At the r²SCAN0 level, Ti2InC [P63/mmc] shows an elastic constant C33 of 299 GPa, an elastic constant C44 of 104 GPa and an elastic constant C66 of 126 GPa. According to AM05, Li2EuGeS4 [I-42m] has a spin moment of Eu of 6.78 μB. At the r²SCAN+rVV10 level, half-Heusler ZrCoSb shows a formation energy of -0.78 eV per atom. According to DFT (LDA), BaCuSeF [P4/nmm, #129] has a lattice constant a of 4.114 Å and a lattice constant c of 8.929 Å. As measured, it has a = 4.239, c = 9.122 Å. According to HSEsol, indium(I) bromide [Cmcm, #63] has an electronic permittivity of 7.27. Measurements on InBr (Cmcm) find an electronic permittivity of 6.5. According to vdW-DF3-opt2, InBr3 [C2/m] has a formation energy of -0.82 eV per atom. Experimentally, InBr3 (C2/m) has a formation enthalpy of -98.2 kcal/mol (298 K). According to PBE0, orthorhombic lithium indium sulfide has a volume of 22.8 Å³ per atom. In experiments on LiInS2 (Pna21), the volume is 22.43 Å³/atom (diffraction). At the HSEsol level, CsYZnSe3 [Cmcm, #63] shows a computed least direct gap of 3.05 eV. Experiment gives it an optical gap of 2.41 eV (orthorhombic, (010) face). At the DFT-PBEsol level, rock-salt BaO [Fm-3m] shows an elastic constant C33 of 136 GPa, an elastic constant C44 of 34.3 GPa and an elastic constant C66 of 34.3 GPa. In experiments on it, the C44 is 34.4 GPa (rocksalt). According to DFT-r2SCAN, bismuthinite (bismuth(III) sulfide) has a highest phonon at Γ with LO-TO splitting of 305 cm⁻¹. At the rev-vdW-DF2 level, B2 RuGa [Pm-3m, #221] shows a spin moment of Ru of 0.00 μB. At the rev-vdW-DF2 level, AgNbO3 [Pbcm] shows a formation energy of -1.99 eV per atom. According to OFR2, Hf2Au [I4/mmm, #139] has a volume of 19.9 Å³ per atom. In experiments on it, the volume is 20.19 Å³/atom (diffraction). At the DD-RSH-CAM with spin-orbit coupling level, phosphorus pentaselenide [P2_1/c, #14] (lattice parameters and atomic positions from r2SCAN+rVV10) shows a computed band gap of 2.28 eV. According to PBE0, samarium orthoaluminate perovskite has a bulk modulus of 198 GPa. Experiment gives it a bulk modulus of 198 GPa (orthorhombic perovskite, Brillouin scattering). At the AM05 level, rhombohedral cesium germanium tribromide [R3m, #160] shows a lattice constant a of 7.932 Å and a lattice constant c of 10.057 Å. As measured, it has a = 7.905, c = 9.976 Å (powder X-ray diffraction).